Calculated properties

BaCaN4 (space group C2/m)
functional: DFT (r2SCAN)
net moment: 0.00 μB per atom

Ag1 Li1 Lu2 Mg8 S12 (space group P1), temperature: 300
functional: Boltzmann equation in PET-MAD, on a structure that the potential relaxed and DFT didn't
share of the heat-carrying phonons' scattering that is by four-phonon collisions at 300 K by the Boltzmann equation in a learned potential: 10.0 %
free path beyond which half of the heat is carried at 300 K by the Boltzmann equation in a learned potential: 5.8 nm
lattice thermal conductivity along a at 300 K by the Boltzmann equation in a learned potential: 1.48 W/(m K)
lattice thermal conductivity along b at 300 K by the Boltzmann equation in a learned potential: 1.32 W/(m K)
lattice thermal conductivity along c at 300 K by the Boltzmann equation in a learned potential: 1.17 W/(m K)

B1 C14 N1 Si16(011) surface (space group Pmm2)
functional: DFT (r2SCAN)
remark: may be polar
surface energy: 3.65 J/m²

Hf1 O6 Sn2 (space group P4_2/mnm)
functional: DFT (r2SCAN)
volume: 12.3 Å³ per atom

O4 Si1 V2 (space group Imma)
functional: r²SCAN+U
largest atomic moment: 2.17 μB
magnetisation: 0.00 T
lead of parallel spins over the best other order: -268.4 meV per magnetic atom

rock-salt ZnO (space group Fm-3m)
functional: r²SCAN, Reuss's bound at 300 K
Reuss bulk modulus at 300 K by r2SCAN: 181.6 GPa
lab value: bulk modulus 202.5 GPa (powder, 300 K, high-pressure X-ray diffraction)

ordered TaGe0.25Si1.75 (space group P3_212)
functional: r²SCAN, from the Fermi surface
mean plasma frequency: 3.12 eV

Al3 Be17 Co4 (space group P-4m2)
functional: DFT (r2SCAN)
energy of formation: -0.28 eV per atom

CdTe (space group P6422)
functional: Boltzmann equation in r²SCAN+rVV10
share of the lattice thermal conductivity that is tunnelling between modes at 300 K by the Boltzmann equation in r2SCAN: 13.32 %
ratio of the best direction's lattice thermal conductivity to the worst's at 300 K by the Boltzmann equation in r2SCAN: 1.18
lattice thermal conductivity in its worst direction at 300 K by the Boltzmann equation in r2SCAN: 1.17 W/(m K)
mean width of the phonons, as a share of their frequency, at 300 K by the Boltzmann equation in r2SCAN: 5.85 %
mean lattice thermal conductivity at 300 K by the Boltzmann equation in r2SCAN: 1.24 W/(m K)
lab value: CdTe (sphalerite, F-43m): thermal conductivity 5.85 W/(m K) (300 K)

F2 S1 Sr2 (space group P-3m1)
functional: PBE0
remark: without LO-TO splitting
top optical phonon: 287 cm⁻¹

N7 Y8 (space group Fm-3m)
functional: DFT (r2SCAN)
energy of formation: -1.81 eV per atom

Ir1 Li4 N2 (space group P6_3/mmc)
functional: DFT (r2SCAN)
density: 5.30 g/cm³
cohesive energy: 3.62 eV/atom
states at Fermi level: 0.284 per eV per atom